crystal; symmetry; case; theory; remark; result; experiment
ZrTiNi2Si4; Pm; +3% biaxial strain in the (010) plane; PET-OMat-S (machine-learned potential); -; "energy difference ΔE with respect to the unstrained lattice 15.30 meV per atom; average in-plane stress (σxx + σyy)/2 (tensile > 0) 5.539 GPa"; -
thortveitite-type In2Ge2O7; C2/m; +1% uniaxial strain along [010]; PET-OMat-S (machine-learned potential); -; V/N 13.5 Å³/atom; unstrained In2Ge2O7 (C2/m): volume 12.73 Å³/atom (300 K, diffraction)
Hf3Ti2Si3; P63/mcm; -; DFT-r2SCAN; -; V/N 16.9 Å³/atom; -
Be5Hf; P6/mmm; [1-100]–[0001] shear strain: +4.5%; DFT-PBE; -; "mean density of states in a window of roughly ±0.2 eV centred on EF 0.232 states/eV per atom; energy difference ΔE with respect to the unstrained lattice 10.39 meV per atom; shear stress component 7.259 GPa"; -
Ba2NbSnO6; P4/mmm; -; DFT-PBEsol; -; "crystal density 6.753 g/cm³; average distance from each atom to its closest neighbor 2.212 Å; lattice parameter along the a axis 4.148 Å; c 8.319 Å; average of the 6 shortest interatomic distances from the Nb site 2.036 Å"; -
Fe3IrPt3Ni; P2/m; -; MACE-MPA-0 (machine-learned potential); -; V/N 13.9 Å³/atom; -
tausonite (SrTiO3); -; +2% [001] uniaxial strain, lateral dimensions fixed; DFT-PBE; -; "energy difference ΔE with respect to the unstrained lattice 4.123 meV per atom; uniaxial stress (+ tensile, − compressive) 5.665 GPa"; -
layered hexagonal AlN; -; -; r²SCAN+D4; -; V/N 9.6 Å³/atom; AlN (P63mc): volume 10.43 Å³/atom (diffraction)
TaNbP8; P4/mmm; -; DFT-PBEsol; -; V/N 16.3 Å³/atom; -
In2GaAlN4; P1; P1-type order, 56% pairs of dissimilar atoms; GFN1-xTB (tight binding); -; V/N 14.9 Å³/atom; -
Sc2BN3; C2/m; -; PET-OMAD-S (machine-learned potential); -; frequency of the lowest Γ-point optical mode (negative values denote imaginary frequencies) -463.1 cm^-1; -
ScBiAl2O6; R3; +1.6% uniaxial strain along [0001], other dimensions held; mBJ; -; directional harmonic mean hole mass ⟨1/mh*⟩⁻¹ 1.964 mₑ; -
W4SeS7; Cm; -3.6% biaxial strain in the (100) plane; GFN1-xTB (tight binding); doubtful; directional harmonic mean hole mass ⟨1/mh*⟩⁻¹ 2.707 mₑ; -
CdCuO2; P-4m2; -; DFT (LDA); -; V/N 11.3 Å³/atom; -
Ga5N2P2As; R3m; uniaxial strain ε = +2% along [0001]; PET-MAD-S 1.6 (machine-learned potential); -; "energy difference ΔE with respect to the unstrained lattice 3.860 meV per atom; uniaxial stress (+ tensile, − compressive) 3.678 GPa"; -
WC-type MoP; -; -; DFT (LDA); -; "mean density of states in a window of roughly ±0.2 eV centred on EF 0.386 states/eV per atom; Fermi velocity averaged over the Fermi surface 6.288 10⁵ m/s"; -
KPdIn; F-43m; P = 4.5 GPa; CHGNet 0.3.0 (machine-learned potential); -; V/N 25.7 Å³/atom; -
Pd2CoNi; P-6m2; -; DFT-PBEsol; -; V/N 12.7 Å³/atom; -
MgLu2TiO6; P4/mmm; -; SevenNet-l3i5 (machine-learned potential); without LO-TO splitting; highest phonon wavenumber at q = 0 (without LO–TO splitting) 849 cm^-1; -
CaPbRu2O6; P4/mmm; -; DFT-PBE; -; "mean density of states in a window of roughly ±0.2 eV centred on EF 0.444 states/eV per atom; spin polarization near the Fermi level -4.67 %; max. atomic spin moment ms 1.281 μ_B"; -
GaAl2PAs2; Cm; biaxial ε∥ = -1.5%, (001) plane; DFT-HSE06; -; computed VBM–CBM gap 1.95 eV; -
In5PAs2Sb2; Imm2; -; DFT-PBE; -; V/N 31.5 Å³/atom; -
VMoN2; R-3m; -; SevenNet-l3i5 (machine-learned potential); doubtful: it relaxed to a cell whose proportions differ from the given one's by over 8%; V/N 9.6 Å³/atom; -
Ba2ScNbSe6; Fm-3m; -; DFT-PBE; -; E_f -1.55 eV atom⁻¹; -
TiMoSeTe3; P3m1; -4.5% uniaxial strain along [11-20]; vdW-DF-cx; -; mean density of states in a window of roughly ±0.2 eV centred on EF 0.331 states/eV per atom; -
NiZnSn2; P-3m1; ε_biax = -3% in the (0001) plane, all other strains zero; DFT-r2SCAN; -; "electronic density of states at the Fermi level N(EF) 0.356 states/eV per atom; Fermi velocity averaged over the Fermi surface 9.505 10⁵ m/s; average in-plane stress (σxx + σyy)/2 (tensile > 0) -7.421 GPa"; -
ZrMoN2; R-3m; -; DFT-PBEsol; -; "mean density of states in a window of roughly ±0.2 eV centred on EF 0.548 states/eV per atom; Fermi velocity averaged over the Fermi surface 4.755 10⁵ m/s"; -
HfZrO4; P-4m2; uniaxial strain ε = +1% along [110]; SCAN; doubtful; directional harmonic mean hole mass ⟨1/mh*⟩⁻¹ 1.512 mₑ; -
TiVO4; Pmn21; -; AM05; -; max. atomic spin moment ms 0.940 μ_B; -
CaMg3H8; Immm; P = 4.5 GPa; DFT-PBEsol; -; computed VBM–CBM gap 2.28 eV; -
TaMn3Zn4; Cmmm; biaxial ε∥ = +0.75%, (100) plane; DFT-PBEsol; -; computed VBM–CBM gap 0.00 eV; -
In3PAs2; Pmm2; -; rev-vdW-DF2; -; computed VBM–CBM gap 0.00 eV; In3PAs2 (alloy, F-43m): band gap 0.7 eV (0 K, transmission edge and photoluminescence)